In the lab, SbSI (Pnma) shows a = 8.533, b = 4.104, c = 10.142 Å (powder, 300 K, synchrotron XRD, on the paper's own axes).
Task: estimate the SCAN result for paraelectric SbSI.
Answer: unit-cell parameter a 8.761 Å, lattice constant b 4.099 Å and lattice constant c 10.455 Å

Q: What does RPBE give for BaTi5O11 (space group P21/c)?
A: The unit-cell parameter a is 7.707 Å, the lattice constant b is 14.394 Å, the lattice constant c is 10.139 Å and the β angle is 130.27 °.